formula; space group; system; observed; theory; result
ScCu2GaO4; No. 164; -; -; r2SCAN meta-GGA; "C33 450.2 GPa; C44 25.69 GPa; Poisson's ratio (Voigt–Reuss–Hill average) 0.347; longitudinal wave speed c_L in a polycrystal 6.551 km/s; transverse sound velocity v_t of the polycrystalline aggregate 3.173 km/s; θ_D^el 466.2 K"
Cs3NbO8; No. 121; -; -; vdW-DF-cx; "C33 46.58 GPa; C44 9.15 GPa; Poisson's ratio (Voigt–Reuss–Hill average) 0.321; longitudinal wave speed c_L in a polycrystal 3.278 km/s; transverse sound velocity v_t of the polycrystalline aggregate 1.684 km/s; θ_D^el 212.3 K"
wurtzite CdO; P63mc; -; CdO (NaCl structure, Fm-3m): Debye temperature = 255 K (diffraction, divalent-ion scattering factors, X-ray Debye-Waller factors); r2SCAN meta-GGA; "C33 94.55 GPa; C44 19.25 GPa; Poisson's ratio (Voigt–Reuss–Hill average) 0.426; longitudinal wave speed c_L in a polycrystal 4.346 km/s; transverse sound velocity v_t of the polycrystalline aggregate 1.556 km/s; θ_D^el 206.9 K"
chalcopyrite AgGaTe2; -; -; longitudinal speed of sound = 2.99 km/s, Debye temperature = 212 K (chalcopyrite); DFT (PBEsol); "C33 61.93 GPa; C44 24.63 GPa; Poisson's ratio (Voigt–Reuss–Hill average) 0.335; longitudinal wave speed c_L in a polycrystal 3.492 km/s; transverse sound velocity v_t of the polycrystalline aggregate 1.741 km/s; θ_D^el 187.5 K"
AlPO4; I-4; -; AlPO4 (α-quartz type, P3121): longitudinal speed of sound = 5.29 km/s (298 K, Hill average from single-crystal constants, ultrasonic pulse), transverse speed of sound = 3.55 km/s (298 K, Hill average from single-crystal constants, ultrasonic pulse), Debye temperature = 492.5 K (298 K, from elastic constants, ultrasonic pulse); DFT (PBEsol); "C33 60.04 GPa; C44 15.51 GPa; longitudinal wave speed c_L in a polycrystal 4.686 km/s; transverse sound velocity v_t of the polycrystalline aggregate 3.148 km/s; θ_D^el 408.2 K"
Cs2AgCrCl6; P-3m1; -; -; DFT (PBE); "C33 25.55 GPa; C44 1.45 GPa; max. atomic spin moment m_s 2.865 μ_B"
AlGa2P3; No. 156; -; -; r2SCAN meta-GGA; "C33 184.8 GPa; C44 49.15 GPa; Poisson's ratio (Voigt–Reuss–Hill average) 0.242; hardness (Vickers, empirical estimate) 8.413 GPa; longitudinal wave speed c_L in a polycrystal 6.804 km/s; transverse sound velocity v_t of the polycrystalline aggregate 3.971 km/s"
AlN; -; -; C33 = 389 GPa (wurtzite, 298 K), C44 = 124 GPa (wurtzite); DFT-LDA; "C33 373.5 GPa; C44 114.8 GPa"
ThRu3Si2; No. 191; -; -; DFT (PBEsol); "C33 305.0 GPa; C44 105.0 GPa; Poisson's ratio (Voigt–Reuss–Hill average) 0.302; longitudinal wave speed c_L in a polycrystal 5.775 km/s; transverse sound velocity v_t of the polycrystalline aggregate 3.074 km/s; θ_D^el 405.0 K"
Nb2SeTe3; P3m1; -; -; PBE+D3(BJ); "C33 73.89 GPa; C44 5.08 GPa; Poisson's ratio (Voigt–Reuss–Hill average) 0.340"
anti-K2NiF4-type Ca4Bi2O; -; -; -; DFT (PBEsol); "C33 86.40 GPa; C44 24.51 GPa; Poisson's ratio (Voigt–Reuss–Hill average) 0.235; longitudinal wave speed c_L in a polycrystal 4.081 km/s; transverse sound velocity v_t of the polycrystalline aggregate 2.401 km/s; θ_D^el 268.3 K"
ordered Ga0.75Al0.25P; No. 115; -; -; DFT-LDA; "C33 139.7 GPa; C44 68.75 GPa; Poisson's ratio (Voigt–Reuss–Hill average) 0.248; hardness (Vickers, empirical estimate) 8.211 GPa; longitudinal wave speed c_L in a polycrystal 6.556 km/s; transverse sound velocity v_t of the polycrystalline aggregate 3.795 km/s"
wurtzite CdSe; -; -; C33 = 83.6 GPa (hexagonal, single crystal, constant electric field), C44 = 13.15 GPa (single crystal, 298 K), Poisson's ratio = 0.38 (polycrystal, 295 K, from pulse-echo speeds of sound), longitudinal speed of sound = 3.63 km/s, transverse speed of sound = 1.622 km/s (polycrystal, 295 K, ultrasonic pulse-echo), Debye temperature = 180 K; MS2; "C33 80.56 GPa; C44 12.51 GPa; Poisson's ratio (Voigt–Reuss–Hill average) 0.371; longitudinal wave speed c_L in a polycrystal 3.561 km/s; transverse sound velocity v_t of the polycrystalline aggregate 1.612 km/s; θ_D^el 177.1 K"
R8 Ge; -; -; Ge (Fd-3m): Poisson's ratio = 0.27 (298 K), microindentation hardness = 800 kgf/mm² (single crystal), longitudinal speed of sound = 5400 m/s (low frequency), transverse speed of sound = 3.1 km/s (293 K); DFT (PBEsol); "C33 106.0 GPa; C44 45.32 GPa; Poisson's ratio (Voigt–Reuss–Hill average) 0.222; hardness (Vickers, empirical estimate) 6.619 GPa; longitudinal wave speed c_L in a polycrystal 4.567 km/s; transverse sound velocity v_t of the polycrystalline aggregate 2.730 km/s"
WTe2; No. 160; -; -; optB88-vdW; "C33 36.80 GPa; C44 11.60 GPa"
ordered ScIn0.5Ga0.5O3; No. 146; -; -; DFT (PBEsol); "C33 252.4 GPa; C44 74.12 GPa; Poisson's ratio (Voigt–Reuss–Hill average) 0.318; longitudinal wave speed c_L in a polycrystal 7.280 km/s; transverse sound velocity v_t of the polycrystalline aggregate 3.761 km/s; θ_D^el 557.3 K"
CuBrI; No. 115; -; -; DFT-LDA; "C33 35.78 GPa; C44 12.95 GPa"
TlAlPAs; P3m1; on the lattice of InAlPAs; -; r2SCAN meta-GGA; "C33 152.7 GPa; C44 26.69 GPa; Poisson's ratio (Voigt–Reuss–Hill average) 0.305; longitudinal wave speed c_L in a polycrystal 4.541 km/s; transverse sound velocity v_t of the polycrystalline aggregate 2.407 km/s; θ_D^el 276.9 K"
MgSnN2; No. 156; in the unit cell of MgGeN2; -; DFT (PBE); "C33 318.0 GPa; C44 29.45 GPa; Poisson's ratio (Voigt–Reuss–Hill average) 0.398; longitudinal wave speed c_L in a polycrystal 7.031 km/s; transverse sound velocity v_t of the polycrystalline aggregate 2.898 km/s; θ_D^el 422.9 K"
Be; P63/mmc; -; C33 = 342.2 GPa (hexagonal, single crystal, 75 K), C44 = 163 GPa (single crystal), Poisson's ratio = 0.05 (isotropic), longitudinal speed of sound = 12.8 km/s (293 K), transverse speed of sound = 8880 m/s (293 K), Debye temperature = 1000 K (calorimetric, specific heat); r2SCAN meta-GGA; "C33 397.3 GPa; C44 176.5 GPa; Poisson's ratio (Voigt–Reuss–Hill average) 0.042; longitudinal wave speed c_L in a polycrystal 13.48 km/s; transverse sound velocity v_t of the polycrystalline aggregate 9.317 km/s; θ_D^el 1514 K"
AsSbSe2Te; R3m; -; -; DFT-LDA; "C33 63.68 GPa; C44 43.47 GPa; Poisson's ratio (Voigt–Reuss–Hill average) 0.241"
KC; No. 142; -; -; DFT-LDA; "C33 44.17 GPa; C44 7.96 GPa; Poisson's ratio (Voigt–Reuss–Hill average) 0.337; longitudinal wave speed c_L in a polycrystal 4.712 km/s; transverse sound velocity v_t of the polycrystalline aggregate 2.337 km/s; θ_D^el 269.9 K"
ZrSSe; No. 156; -; -; PBE+D3(BJ); "C33 47.31 GPa; C44 13.30 GPa"
wurtzite CdTe; -; -; "CdTe (sphalerite, F-43m): Debye temperature = 158 K (best fit to thermal property data); CdTe (zincblende, F-43m): Poisson's ratio = 0.41, longitudinal speed of sound = 3.4 km/s (300 K), transverse speed of sound = 1.7 km/s (300 K)"; r2SCAN+D3(BJ); "C33 72.44 GPa; C44 11.20 GPa; Poisson's ratio (Voigt–Reuss–Hill average) 0.356; longitudinal wave speed c_L in a polycrystal 3.234 km/s; transverse sound velocity v_t of the polycrystalline aggregate 1.531 km/s; θ_D^el 157.2 K"